Nb3W5 (P4/mmm) / GGA-PBEsol / phonon-limited basal-plane resistivity at 300 K 4.640 μΩ-cm / phonon contribution to the c-axis resistivity at 300 K 6.719 μΩ-cm / electron-phonon coupling constant λ 0.264 / electron mean free path at 300 K 17.89 nm
GaIrO4 (I41md) / GGA-PBEsol (remark: doubtful) / phonon-limited basal-plane resistivity at 300 K 31.13 μΩ-cm / phonon contribution to the c-axis resistivity at 300 K 70.66 μΩ-cm / electron-phonon coupling constant λ 0.122 / electron mean free path at 300 K 9.974 nm
Heusler ScPd2Sn (Fm-3m), +1% uniaxial strain along [001] / GGA-PBEsol / phonon-limited basal-plane resistivity at 300 K 53.35 μΩ-cm / phonon contribution to the c-axis resistivity at 300 K 51.33 μΩ-cm / electron-phonon coupling constant λ 0.761 / electron mean free path at 300 K 3.329 nm [measured: unstrained ScPd2Sn (Fm-3m): electron–phonon coupling constant = 0.52 (polycrystal, by McMillan's formula, inverted McMillan formula from Tc and the Debye temperature); unstrained ScPd2Sn (Fm-3m): resistivity = 86.38 μΩ cm (polycrystal, 300 K, ac van der Pauw four-probe)]
Al2TaZn (I-4m2) / r²SCAN / phonon-limited basal-plane resistivity at 300 K 13.68 μΩ-cm / phonon contribution to the c-axis resistivity at 300 K 12.28 μΩ-cm / electron-phonon coupling constant λ 0.231 / electron mean free path at 300 K 12.64 nm
CuSiSr (P63/mmc) / r²SCAN / phonon-limited basal-plane resistivity at 300 K 14.71 μΩ-cm / phonon contribution to the c-axis resistivity at 300 K 454.8 μΩ-cm / electron-phonon coupling constant λ 0.371 / electron mean free path at 300 K 7.452 nm
Ba3Y (P-6m2) / r²SCAN (remark: doubtful) / phonon-limited basal-plane resistivity at 300 K 216.4 μΩ-cm / phonon contribution to the c-axis resistivity at 300 K 504.6 μΩ-cm / electron-phonon coupling constant λ 0.998 / electron mean free path at 300 K 1.657 nm
Y2Cu2GeSn (P3m1) / GGA-PBEsol (remark: doubtful) / phonon-limited basal-plane resistivity at 300 K 20.04 μΩ-cm / phonon contribution to the c-axis resistivity at 300 K 66.18 μΩ-cm / electron-phonon coupling constant λ 0.091 / electron mean free path at 300 K 24.71 nm
Zr4InSnN2 (P-6m2) / r²SCAN / phonon-limited basal-plane resistivity at 300 K 23.58 μΩ-cm / phonon contribution to the c-axis resistivity at 300 K 75.98 μΩ-cm / electron-phonon coupling constant λ 0.504 / electron mean free path at 300 K 5.471 nm
C2Hf4SSi (P-6m2) / r²SCAN / phonon-limited basal-plane resistivity at 300 K 44.39 μΩ-cm / phonon contribution to the c-axis resistivity at 300 K 90.50 μΩ-cm / electron-phonon coupling constant λ 0.811 / electron mean free path at 300 K 3.988 nm
Hf4AlC2As (P-6m2) / r²SCAN / phonon-limited basal-plane resistivity at 300 K 21.20 μΩ-cm / phonon contribution to the c-axis resistivity at 300 K 88.90 μΩ-cm / electron-phonon coupling constant λ 0.503 / electron mean free path at 300 K 5.359 nm
Au2RhZn3 (P4/mmm) / r²SCAN / phonon-limited basal-plane resistivity at 300 K 9.097 μΩ-cm / phonon contribution to the c-axis resistivity at 300 K 8.650 μΩ-cm / electron-phonon coupling constant λ 0.329 / electron mean free path at 300 K 14.11 nm
HfPdNi2Ge2 (P4mm), +3% biaxial strain in the (001) plane / r²SCAN / phonon-limited basal-plane resistivity at 300 K 60.26 μΩ-cm / phonon contribution to the c-axis resistivity at 300 K 97.36 μΩ-cm / electron-phonon coupling constant λ 0.999 / electron mean free path at 300 K 1.797 nm